Simulation summary

At the DFT (LDA) level, Xe in Fm-3m shows a volume of 50.1 Å³/atom.
According to DFT-r2SCAN, Zn2SSe in I-42d has a volume of 21.1 Å³/atom.
According to GAM, U3Si in I4/mcm (+3.6% biaxial strain in the (100) plane) has a density of states within about 0.2 eV of the Fermi level of 2.755 states/eV per atom.
According to DFT-PBEsol, Fe3Zn in Fm-3m (remark: doubtful: the cell is unstable against strain in DFT) has an elastic constant C11 of 141.3 GPa, an elastic constant C12 of 196.0 GPa and an elastic constant C44 of 124.4 GPa.
At the DFT-PBEsol level, Mn2Ga5 in P4/mbm ((001) biaxial strain, ε∥ = -4.5%, ε⊥ = 0) shows a net magnetic moment of 0.51 μB/atom. When unstrained Mn2Ga5 (P4/mbm) is measured, the saturation moment per atom is 0.3871 μB (magnetisation measurement).
At the SevenNet-l3i5 (machine-learned potential) level, NbO2 in C2/m shows a shear modulus (Hill average) of 32.68 GPa, a Young's modulus (Hill average) of 89.73 GPa, an energy relative to the I41/a structure of 51.97 meV/atom, a Poisson's ratio (Hill average) of 0.373, a longitudinal speed of sound in a polycrystal of 5.722 km/s and a transverse speed of sound in a polycrystal of 2.576 km/s. Measurements on NbO2 (tetragonal, I41/a) find a shear modulus of 97.19 GPa (296 K, Hill average from single-crystal constants, ultrasonic pulse), a Poisson's ratio of 0.318 (298 K, Hill average from single-crystal constants, ultrasonic pulse), a longitudinal speed of sound of 7.832 km/s (296 K, Hill average from single-crystal constants, ultrasonic pulse) and a transverse speed of sound of 4.041 km/s (296 K, Hill average from single-crystal constants, ultrasonic pulse).
At the DFT-r2SCAN level, BePbN2 in I-42d (in the BeGeN2 lattice) shows a bulk modulus of 373 GPa.
At the DFT-HSE06 level, ZnIn3AsSe4 in P1 (P1 order with 50% unlike pairs) shows a calculated band gap of 1.70 eV.